DFT (PBE) gives HgCd5Se2Te4 [P3m1, No. 156] a mean atomic volume of 34.2 Å³/atom.
DFT (PBE) gives delta′-NbN [P63/mmc] (-0.5% biaxial strain in the (0001) plane) a lowest Γ-point phonon frequency excluding acoustic modes (imaginary reported as negative) of 169.7 1/cm.
PBE0@PBE gives ordered Si0.5Ge0.5 [P6_3/mmc, No. 194] (-2.4% [11-20] uniaxial strain) a computed E_g^dir of 1.944 eV.
PET-MAD-S 1.6 (machine-learned potential) gives ordered Cd0.5Hg0.5S0.5Te0.5 [Pmm2, No. 25] a lowest Γ-point phonon frequency excluding acoustic modes (imaginary reported as negative) of 15.62 1/cm.
SevenNet-l3i5 (machine-learned potential) gives IrMnTi2 [P4/mmm, No. 123] a G_Hill of 51.63 GPa, a Hill Young's modulus E_H of 140.5 GPa, an elastic constant C11 of 227.2 GPa, an elastic constant C12 of 160.2 GPa, an elastic constant C13 of 132.3 GPa and an elastic constant C33 of 210.8 GPa.
Experiment gives PdSi (Pnma) a formation enthalpy of -57.7 kJ/mol (298 K). DFT (PBEsol) gives MnP-type PdSi [Pnma] a formation enthalpy of -0.63 eV/atom.
DFT (PBEsol) gives ordered Hf0.5Ti0.5OS [Cmmm, No. 65] a formation enthalpy of -2.16 eV/atom.
PBE+U gives RbKFeF4 [P4/mmm] a formation enthalpy of -2.85 eV/atom.
SevenNet-l3i5 (machine-learned potential) predicts that Hf3SrBa2O9 [P4/mmm, No. 123] has a G_Hill of 96.99 GPa, a Hill Young's modulus E_H of 242.0 GPa, an elastic constant C11 of 317.1 GPa, an elastic constant C12 of 81.96 GPa, an elastic constant C13 of 80.59 GPa and an elastic constant C33 of 316.7 GPa.
LDA (VWN) gives barium oxide (BaO) [P4/nmm, No. 129] (remark: doubtful) a m_h* (harmonic average over directions) of 1.612 m0.
Experiment gives unstrained Na2CO3 (C2/m) a volume of 11.52 Å³/atom (diffraction). DFT (r2SCAN) gives sodium carbonate (Na2CO3) [C2/m, No. 12] ((001) in-plane biaxial strain of -1.5%) a mean atomic volume of 11.1 Å³/atom.
rigid-ion Morse (force field) predicts that ordered Sn0.75Si0.25O2 [Pmmm, No. 47] ((010) in-plane biaxial strain of +2%) has a mean atomic volume of 11.4 Å³/atom.
DFT (PBE) gives titanium orthosilicate (TiSiO4) [Cmmm, No. 65] (+2% [001] uniaxial strain) (remark: without LO-TO splitting) a maximum zone-center phonon frequency (no LO-TO splitting) of 821 1/cm.
DFT (PBEsol) predicts that W5Ta3 [Pmmm, No. 47] has an average DOS within approximately ±0.2 eV of the Fermi level of 0.498 states/eV per atom.
Experiment gives PbSnO3 (Fd-3m) a band gap of 2.8 eV (powder, UV-vis diffuse reflectance). revPBE gives cubic perovskite lead metastannate [Pm-3m, No. 221] a computed E_g^dir of 2.064 eV.
DFT-LDA gives Pb6SSe3Te2 [Pm, No. 6] (uniaxial ε_[001] = +3%, ε_⊥ = 0) a computed VBM–CBM gap of 0.24 eV.